formula; symmetry; case; functional; remark; volume [Å³/atom]; measured
CdZnO2; P3m1; -1.5% biaxial strain in the (0001) plane; GGA-PBEsol; -; 13.7; -
GeSi3; #156; -; GFN1-xTB (tight binding); -; 22.6; -
Ge2ZrNbO6; #25; -; PET-OMat-S (machine-learned potential); -; 14.2; -
GaIn3Te4; #156; (0001)-plane biaxial strain: -1%; PBE+D3; -; 34.6; -
SiGe; #156; (11-20)-plane biaxial strain: -3%; GFN1-xTB (tight binding); -; 22.3; -
Hg5S2Se2Te; #160; -; DFT-LDA; -; 27.9; -
AlB2-type chromium diboride; -; external pressure of 4 GPa; r²SCAN; doubtful; 7.7; CrB2 (P6/mmm) at ambient pressure: volume = 7.82 Å³/atom (diffraction)
Li8SeS3; #221; -; GGA-PBE; -; 16.1; -
cubic strontium magnesium tungstate; -; external pressure of 2 GPa; GGA-PBE; -; 12.6; -
Co2PtNi9; P4/mmm; -; GGA-PBEsol; -; 10.8; -
ReO3-type tungstic oxide; -; -; GGA-PBEsol; -; 13.8; WO3 (P21/c): volume = 13.24 Å³/atom (diffraction)
BaSb2; #11; -; DFT-LDA; -; 33.2; -
Ga6P4SbAs; #8; -; GFN1-xTB (tight binding); -; 23.6; -
Ti2LaKO6; #123; -; GGA-PBE; -; 12.2; -
MgCdZn2O4; P1; P1 order with 73% unlike pairs; SevenNet-l3i5 (machine-learned potential); -; 13.4; -
NbPb2ScO6; #38; (001)-plane biaxial strain: +1%; MACE-MPA-0 (machine-learned potential); -; 14.7; -
Hg6Zn2SeSTe6; #160; -; Stillinger-Weber (force field); -; 30.4; -
Al2ScAs3; #187; -; MACE-MPA-0 (machine-learned potential); -; 19.1; -
Ti; Im-3m; -; GGA-PBEsol; -; 16.4; volume = 17.68 Å³/atom (298 K, diffraction)
Sn3Sb4; P63/m; -; PBE+D3(BJ); -; 27.7; -
HgS; P63mc; started as P63mc (form 2); GGA-PBEsol; -; 25.5; HgS (F-43m): volume = 25.05 Å³/atom (diffraction)
low quartz (silicon dioxide); -; [0001] axis strained uniaxially by -1.2%; GGA-PBE; -; 13.3; unstrained SiO2 (P3221): volume = 12.57 Å³/atom (diffraction)
face-centered cubic cobalt metal; -; -; r²SCAN; -; 10.8; volume = 11.17 Å³/atom (diffraction)
2H-WSSe; -; -; rev-vdW-DF2; -; 19.2; -